HSE06+D3 gives ZnBeS2 [I-42d, #122] a calculated E_g^dir of 4.04 eV, a mass density of 3.53 g/cm3 and an energy above the lowest-energy combination of other phases of 13 meV per atom.

HSE06 predicts that LiFeO2 [C2/m, #12] has a calculated E_g^dir of 3.23 eV, a mass density of 4.28 g/cm3 and an energy above the lowest-energy combination of other phases of 49 meV per atom. Experiment gives LiFeO2 (cubic, Fm-3m) a density of 4.368 g/cm³ (single crystal).

HSE06 gives CuZnAl2GeSi2BN8 [P2, #3] a calculated E_g^dir of 3.89 eV, a calculated E_g (with SOC) of 3.63 eV, a mass density of 4.69 g/cm3 and an energy above the lowest-energy combination of other phases of 114 meV per atom.

HSE06 predicts that Cd3ZnO4 [Pmn21] has a calculated E_g^dir of 0.78 eV and a calculated E_g (with SOC) of 0.77 eV. As measured, Cd3ZnO4 (alloy, Fm-3m) has an optical gap of 2.8 eV.

r²SCAN predicts that VO(AsO4) [P4/n, #85] has a calculated E_g^dir of 2.55 eV.

HSE06 predicts that stannite Cu2CdSiTe4 [I-42m] has a calculated E_g^dir of 1.32 eV and a calculated E_g (with SOC) of 1.07 eV.

HSE06 gives AuVO4 [Imma] a calculated E_g^dir of 0.74 eV.

HSE06 predicts that Y4N2Te3 [Pnnm] has a calculated E_g^dir of 0.88 eV and a calculated E_g (with SOC) of 0.85 eV.

HSE06 gives K2MgTe2 [Ibam, #72] a calculated E_g^dir of 3.32 eV and a calculated E_g (with SOC) of 3.07 eV.

HSE06 predicts that TiNb3O6 [R-3, #148] has a calculated E_g^dir of 1.53 eV and a calculated E_g (with SOC) of 1.36 eV.

HSE06 predicts that Ni3In2Si3O12 [Pnma] has a calculated E_g^dir of 4.60 eV.

HSE06 gives BaCa6O(PO4)4 [R-3m, #166] a calculated E_g^dir of 6.07 eV.